Simulation summary

| Compound | Symmetry | Case | experimental value | Theory | net spin moment [μB per atom] |
|---|---|---|---|---|---|
| FeCu | P4/mmm | - | FeCu (alloy, Fm-3m): saturation moment per atom = 1.162 μB (0 K, saturation magnetization) | LDA | 1.18 |
| marcasite CrSb$_{2}$ | - | (001) face, 6.3 Å thick | - | GGA-PBE | 1.11 |
| CoMoS2Se2 | Cm | sheet, 1 layer | - | rev-vdW-DF2 | 0.15 |
| Co1 Fe1 Ni1 Pt1 | R3m, #160 | - | Fe0.25Co0.25Ni0.25Pt0.25 (alloy, Fm-3m): saturation moment per atom = 1.464 μB (magnetization isotherm at 50 K) | r²SCAN | 1.47 |